Measurements on NaNbO3 (orthorhombic perovskite, Pbcm) find a formation enthalpy of -1299 kJ/mol (powder, 298 K, oxide melt solution calorimetry with thermochemical cycle). We ran HSE06 hybrid DFT on ilmenite-type NaNbO3 (R-3) and found that its E_f is -2.60 eV per atom.
When trigonal Li2PbCl6 (P-31c, no. 163) is calculated with r²SCAN+rVV10, the V_avg (vs. Li, lower cutoff 1.5 V) is 3.14 V, the gravimetric Li capacity (1.5 V lower cut-off) is 247 mAh/g and the volumetric change when discharged against lithium to a 1.5 V cut-off is 13 %.
When hexagonal Pd6Sn2Sb (P-62m, no. 189) is calculated with r2SCAN meta-GGA, the K_0 is 140 GPa.
When monoclinic Cu3V2O8 (P2_1/c, no. 14) is calculated with r2SCAN meta-GGA, the max. atomic moment is 0.65 μB, the net magnetization is 0.00 T and the energy change from FM to the most stable non-FM ordering is -14 meV per magnetic atom.
When K2NiF4-type K2MnF4 is calculated with HSE06 hybrid DFT, the calculated direct band gap is 4.93 eV.
We ran r²SCAN+rVV10 on monoclinic KCr3As3 (P2_1/m, no. 11) and found that its net magnetic moment μ is 0.34 Bohr magnetons per atom.
We ran r²SCAN+rVV10 on tetragonal Co2OCl2 (I-4m2, no. 119) and found that its ρ is 3.85 g/cm³, its signed distance to the hull of all other phases (positive above) is 99 meV atom⁻¹ and its cohesive energy E_c is 4.13 eV per atom.
When rhombohedral AcSI (R-3m, no. 166) is calculated with r2SCAN meta-GGA, the net magnetic moment μ is 0.00 Bohr magnetons per atom.
We ran HSE06 hybrid DFT on monoclinic CsTlCdCl4 (P2_1/m, no. 11) and found that its calculated direct band gap is 4.91 eV.
We ran r²SCAN+U on rhombohedral MnTeO3 (R-3, no. 148) and found that its ρ is 4.71 g/cm³ and its signed distance to the hull of all other phases (positive above) is 28 meV atom⁻¹.
When monoclinic BaHoFe4O7 (C2, no. 5) is calculated with r²SCAN+U (remark: 4f moments left out), the net magnetic moment μ is 0.00 Bohr magnetons per atom.
When α-Sr3(PO4)2 (R-3m) is calculated with HSE06 hybrid DFT, the calculated E_g is 7.54 eV.